{"compound": "Al1 Ga1 S1 Te2", "space_group": "Cc", "method": "r2SCAN meta-GGA", "volume [Å³ per atom]": 29.4}
{"compound": "In2 Mg6 Rh1", "space_group": "P-62m", "method": "DFT (PBEsol)", "volume [Å³ per atom]": 20.5}
{"compound": "Al1 Lu2 Pt2", "space_group": "Immm", "method": "HSE06 hybrid DFT", "volume [Å³ per atom]": 20.0}
{"compound": "ordered Hg0.25Zn0.75Se0.25Te0.75", "space_group": "R3m", "system": "at 3 GPa", "method": "PBEsol+D3(BJ)", "volume [Å³ per atom]": 26.5}
{"compound": "C1 Ge3 Si2", "space_group": "P3m1", "system": "biaxial ε∥ = -0.5%, (10-10) plane", "method": "HISS", "volume [Å³ per atom]": 17.7}
{"compound": "Ga1 Mg1 Pd2", "space_group": "Cmcm", "method": "HSEsol", "volume [Å³ per atom]": 14.6}
{"compound": "L12 TaIr3", "space_group": "Pm-3m", "system": "at 2 GPa", "observed": "TaIr3 (Pm-3m) at ambient pressure: volume 14.70 Å³/atom (diffraction)", "method": "rSCAN", "volume [Å³ per atom]": 14.8}
{"compound": "Ir1 Rh1 W2", "space_group": "P4/mmm", "method": "r²SCAN+SOC", "volume [Å³ per atom]": 14.8}
{"compound": "Au1 Ga1 Y1 Zn2", "space_group": "I-4m2", "method": "DFT-LDA", "volume [Å³ per atom]": 17.5}
{"compound": "Mo2 V5", "space_group": "I4/mmm", "system": "at 10 GPa", "method": "HSE03", "volume [Å³ per atom]": 13.1}
{"compound": "CaCuPtSi2", "space_group": "I-4m2", "system": "+1.2% biaxial strain in the (001) plane", "method": "r²SCAN+SOC", "volume [Å³ per atom]": 16.9}
{"compound": "ordered Sr0.5Ca0.5LaPd2As2", "space_group": "C2/m", "method": "DFT (PBEsol)", "volume [Å³ per atom]": 21.8}
{"compound": "W2Al", "space_group": "I4/mcm", "method": "rev-vdW-DF2", "volume [Å³ per atom]": 15.3}
{"compound": "Ag1 O2 Sr1", "space_group": "P4/mmm", "method": "DFT-LDA", "volume [Å³ per atom]": 14.0}
{"compound": "ordered Ta0.5Nb0.5Bi", "space_group": "Pmm2", "system": "biaxial ε∥ = +1%, (010) plane", "method": "DFT (PBEsol)", "volume [Å³ per atom]": 22.5}
{"compound": "monoclinic KO3Cl", "space_group": "P21/m", "observed": "volume 17.05 Å³/atom (diffraction)", "method": "r2SCAN meta-GGA", "volume [Å³ per atom]": 16.9}
{"compound": "ordered Mg0.2Hg0.8S0.2Te0.8", "space_group": "Imm2", "system": "-1% uniaxial deformation along [001]", "method": "N12", "volume [Å³ per atom]": 32.4}
{"compound": "wurtzite InSb", "system": "+1.5% uniaxial deformation along [0001]", "observed": "unstrained InSb (F-43m): volume 34.12 Å³/atom (diffraction)", "method": "r²SCAN+D4+SOC", "volume [Å³ per atom]": 35.1}
{"compound": "GeCu2O4", "space_group": "Fddd", "system": "-1% biaxial strain in the (110) plane", "method": "DFT (PBEsol)", "remark": "doubtful: it relaxed to a cell whose proportions differ from the given one's by over 8%", "volume [Å³ per atom]": 10.8}
{"compound": "Bi1 Ga1 H1 Rb1", "space_group": "P3m1", "method": "MACE-MPA-0 (machine-learned potential)", "volume [Å³ per atom]": 28.3}
{"compound": "Al3 Co1 Ga2 Sc3", "space_group": "P-62m", "method": "r2SCAN meta-GGA", "volume [Å³ per atom]": 17.0}
{"compound": "As2 In3 Sb1", "space_group": "P3m1", "method": "PET-OMat-S (machine-learned potential)", "volume [Å³ per atom]": 31.9}
{"compound": "Ca1 Mg2 O8 P2", "space_group": "P-3", "method": "r2SCAN meta-GGA", "volume [Å³ per atom]": 13.4}
{"compound": "Cs1 H2 Na1 Pd1", "space_group": "I4mm", "system": "biaxial ε∥ = +0.75%, (001) plane", "method": "DFT-LDA", "volume [Å³ per atom]": 20.4}
{"compound": "BaSrCa2Au4Ag4", "space_group": "C2/m", "method": "r2SCAN meta-GGA", "volume [Å³ per atom]": 25.0}
{"compound": "Au1 Ga1 Mg1 Y1", "space_group": "F-43m", "method": "rSCAN", "volume [Å³ per atom]": 20.3}
{"compound": "Li2TlInI4", "space_group": "P2/m", "method": "DFT (PBEsol)", "volume [Å³ per atom]": 32.5}
{"compound": "MgCr2O5", "space_group": "Cmcm", "method": "DFT (PBEsol)", "volume [Å³ per atom]": 12.3}
{"compound": "ordered Sc0.5In0.25Al0.25N", "space_group": "R3m", "method": "vdW-DF3-opt2", "volume [Å³ per atom]": 11.0}
{"compound": "Ag2 Ca1 Se2", "space_group": "P-3m1", "method": "MACE-MPA-0 (machine-learned potential)", "volume [Å³ per atom]": 23.7}
{"compound": "Ge3C", "space_group": "Imm2", "method": "DFT-LDA", "volume [Å³ per atom]": 16.4}
{"compound": "C4 Hf1 Ta3", "space_group": "Pmmm", "method": "SOGGA", "volume [Å³ per atom]": 11.2}